Formula	Space group	Case	experimental value	Method	Result
S4Zr3	Cmmm	-	-	r2SCAN	avg. imaginary dielectric constant from band-to-band transitions (800–2500 nm) 20.4; average 700–1350 nm optical absorption per particle volume for a small spherical nanoparticle in water 5.3 μm² per μm³; average 400–700 nm optical absorption per particle volume for a small spherical nanoparticle in water 40.3 μm² per μm³
Ga2Nb3Tc4	I4/mmm	-	-	PBEsol	ρ 9.87 g cm⁻³; energy above the convex hull of competing phases 8 meV per atom; total density of states (TDOS) at E_F 0.49 per eV per atom
CaO6V2	P312	-	-	r2SCAN+U	volume 16.8 Å3/atom
GeSbTe3	R-3	-	-	r2SCAN+rVV10	net magnetic moment μ 0.00 μB/atom
Cd17Ge2Te17	Pmm2	gap: HSE06, wavelength: 589, thickness: 500	-	r2SCAN+rVV10	calculated Kane parameter E_p for the transition across the lowest direct bandgap 1.00 eV
BiTl	P-6m2	-	-	r2SCAN+rVV10	ρ 10.92 g cm⁻³; energy of cohesion 2.36 eV/atom; total density of states (TDOS) at E_F 0.638 per eV per atom
Co3InSnS2	R-3m	-	-	derived from AMSET without the carriers' screening of phonons (r2SCAN's bands fitted to HSE06's, with spin-orbit coupling), and from the phonons' Boltzmann equation (r2SCAN)	maximum figure of merit zT under electron doping at 300 K based on the computed lattice thermal conductivity 0.22
LiN4Zn5	P-42m	wavelength: 633, thickness: 10	-	r2SCAN, for the best-conducting or the mean polarisation	energy of the lowest-lying plasmon mode for the most conducting or the mean polarization 1.86 eV
monoclinic GaTe	-	-	volume 29.94 Å³/atom (diffraction)	r2SCAN+rVV10	volume 30.4 Å3/atom
LuMn3B2	P6/mmm	(30-31) surface	-	r2SCAN	surface energy γ 2.31 J/m^2
As2BaCe	R-3m	temperature: 300	-	r2SCAN+rVV10	lattice contribution to the thermal conductivity at 300 K, maximized over direction (Boltzmann equation, r2SCAN functional) 9.02 W/(m·K); direction-averaged phonon thermal conductivity of the isotopically pure crystal at 300 K from the Boltzmann transport equation with r2SCAN 8.74 W/(m·K); four-phonon contribution to the total scattering rate of heat-carrying phonons at 300 K (BTE, r2SCAN) 10.6 %; phonon mean free path at which the normalized cumulative κ_L reaches 0.5 (BTE with r2SCAN, T = 300 K) 34.4 nm; BTE-calculated LTC along the a axis at 300 K using r2SCAN 9.02 W/(m·K); phonon thermal conductivity along b at 300 K from r²SCAN Boltzmann transport calculations 9.02 W/(m·K)
Sc3ZrN4	Cmmm	-	-	r2SCAN	shear modulus μ 175 GPa; tensile modulus 417 GPa
P2S3	Pnn2	-	P2S3 (phase not stated): formation enthalpy -19.2 kcal/mol (relative to white phosphorus)	r2SCAN+rVV10	formation energy per atom -0.18 eV/atom
Au2O10Pd7	I41	(121) surface	-	r2SCAN	surface energy γ 1.16 J/m^2
AlGa2N3	P3m1	-	-	r2SCAN	net magnetic moment μ 0.00 μB/atom
SrMgMo3O8	P63mc	-	-	r2SCAN+U	volume 14.0 Å3/atom
BPt2	R-3m	-	-	rev-vdW-DF2	volume 13.2 Å3/atom
Mg7N2Sc3	P63/mmc	-	-	r2SCAN	calculated band gap 0.00 eV
Ti4VC4N	I4/m	-	-	r2SCAN	max. atomic moment 0.66 μ_B; saturation magnetisation μ_0M_s 0.00 T; absolute spin polarisation at the Fermi level 0.00 %; energy advantage of parallel spin alignment over the best alternative arrangement -24 meV per magnetic atom
MgO3Zn2	P3m1	(11-21) surface	-	r2SCAN	surface energy γ 1.47 J/m^2
PrNi2AlSi2	Cmmm	-	-	PBEsol	shear modulus μ 79 GPa; tensile modulus 199 GPa
AcP	Fm-3m	temperature: 900, bands: hse06, carriers: electrons, doping: 19	-	perturbation theory (r2SCAN)	ε_inf specified in the AMSET settings 13.1
AlFeMgO4	Imma	-	-	r2SCAN+U	shear modulus μ 96 GPa; tensile modulus 247 GPa
As3NaSn4	R-3m	-	-	r2SCAN	RMS Fermi velocity v_F,rms 5.21 10⁵ m/s
S6Tb3Zr	Pnnm	-	-	r2SCAN	formation energy per atom -2.26 eV/atom
Nb4Ni28Ta5	C2/m	(20-1) surface, ISPIN = 1	-	r2SCAN	vacuum work function 4.16 eV
alpha-HfMo2O8	-	-	-	r2SCAN+rVV10	volume 15.2 Å3/atom
BaYbHf2O6	Pmn21	-	-	r2SCAN	formation energy per atom -3.59 eV/atom
GdFeNi4	P6/mmm	-	-	r2SCAN	calculated band gap 0.00 eV
O6PbRb4Ti	C2/m	-	-	r2SCAN+U	ρ 5.05 g cm⁻³
As2Fe	Pnnm	-	-	strained cells' stresses (r2SCAN)	longitudinal elastic constant supplied to AMSET 319 GPa
CaIr2Si2	I4/mmm	-	-	r2SCAN	volume 16.7 Å3/atom